Calculated properties

When ordered Mg0.5Cd0.5Te in Cm, #8 is calculated with hybrid DFT (HSE06), the volume per atom is 34.5 Å³ per atom.
When half-Heusler ZrPdSn is calculated with LAK, the volume per atom is 22.5 Å³ per atom. Measurements on it find a volume of 21.05 Å³/atom (diffraction).
We ran DFT (r2SCAN) on Pb2Sn2SSe3 in Pmm2 (-0.75% uniaxial strain along [010]) and found that its volume per atom is 27.8 Å³ per atom.
When CaPtSiN in P4/nmm is calculated with DFT (r2SCAN), the volume per atom is 15.9 Å³ per atom.
We ran hybrid DFT (HSE06) on Ru4NiPd3P4 in P-43m, #215 and found that its volume per atom is 13.7 Å³ per atom.
We ran DFT (r2SCAN) on In4GaP3As2 in R3m, #160 (+3% strain applied along the [11-20] axis) and found that its volume per atom is 26.1 Å³ per atom.
We ran DFT (r2SCAN) on Nb3Cu in Pm-3n, #223 and found that its volume per atom is 16.6 Å³ per atom.
We ran PET-OMAD-S (machine-learned potential) on Ru7Rh in P-6m2 and found that its volume per atom is 13.3 Å³ per atom.
We ran DFT (LDA) on MgZn4SeTe4 in R3m, #160 and found that its volume per atom is 26.7 Å³ per atom.
We ran DFT (r2SCAN) on modified spinel Mg2SiO4 and found that its volume per atom is 9.6 Å³ per atom. As measured, it has a volume of 9.63 Å³/atom (diffraction).
When CoPt3O6 in Cmmm, #65 is calculated with vdW-DF2 (remark: not the ground state), the volume per atom is 12.3 Å³ per atom.
When RbK3Tl2I6 in C2, #5 is calculated with DFT-PBEsol, the volume per atom is 43.1 Å³ per atom.
When ZrTi2B6 in R-3m, #166 is calculated with DFT (r2SCAN), the volume per atom is 9.2 Å³ per atom.
When Zr3MoRh2 in P4/mmm is calculated with PET-OMat-S (machine-learned potential), the volume per atom is 18.1 Å³ per atom.
We ran DFT (r2SCAN) on Ca5B3O9F in Cm, #8 (-0.75% strain applied along the [010] axis) and found that its volume per atom is 12.5 Å³ per atom. As measured, unstrained Ca5B3O9F (Cm) has a volume of 12.59 Å³/atom (diffraction).
We ran DFT-PBEsol on In3Al2P3As2 in Imm2, #44 (-2% equibiaxial strain in (001)) and found that its volume per atom is 23.8 Å³ per atom.
When HfB in Cmcm, #63 is calculated with DFT (r2SCAN), the volume per atom is 12.9 Å³ per atom.
We ran DFT-PBEsol on BaGa2Se2Te2 in Cccm and found that its volume per atom is 31.4 Å³ per atom.
We ran DFT-PBEsol on BaSe2 in C2/c, #15 and found that its volume per atom is 31.7 Å³ per atom. In experiments on it, the volume is 33.10 Å³/atom (diffraction).
When InZn in Pmmn, #59 is calculated with DFT-PBEsol, the volume per atom is 20.3 Å³ per atom.
When Sc2InYN4 in R3m, #160 is calculated with PET-OMat-S (machine-learned potential), the volume per atom is 12.7 Å³ per atom.
When HfZrV2Ge2 in I4mm is calculated with mBEEF, the volume per atom is 16.3 Å³ per atom.
We ran LAK on RbLiSeO4 in F-43m, #216 and found that its volume per atom is 18.6 Å³ per atom.
When ordered MnIn0.5Al0.5 in P4/mmm, #123 is calculated with rev-vdW-DF2, the volume per atom is 14.7 Å³ per atom.
We ran DFT-PBEsol on BaAgAu2Ga in I-4m2, #119 and found that its volume per atom is 23.1 Å³ per atom.
We ran DFT (r2SCAN) on HfNiBi in F-43m, #216 and found that its volume per atom is 20.0 Å³ per atom.
We ran hybrid DFT (HSE06) on InMnSn in P4/nmm, #129 and found that its volume per atom is 23.3 Å³ per atom.
We ran DFT (LDA) on MgZrIrIn in F-43m (-3% uniaxial strain along [110]) and found that its volume per atom is 17.1 Å³ per atom.
We ran r2SCAN-L on ScSe in P63/mmc, #194 and found that its volume per atom is 20.6 Å³ per atom. Experimentally, ScSe (Fm-3m) has a volume of 20.09 Å³/atom (diffraction).
When RbNaIn2Si2 in P4mm, #99 is calculated with r2SCAN+SOC, the volume per atom is 28.6 Å³ per atom.
When LaBiCu2O2Te2 in P4mm is calculated with MACE-MPA-0 (machine-learned potential), the volume per atom is 20.3 Å³ per atom.
We ran PET-OMat-S (machine-learned potential) on Sc2RuZn2 in I4/mmm, #139 and found that its volume per atom is 17.2 Å³ per atom.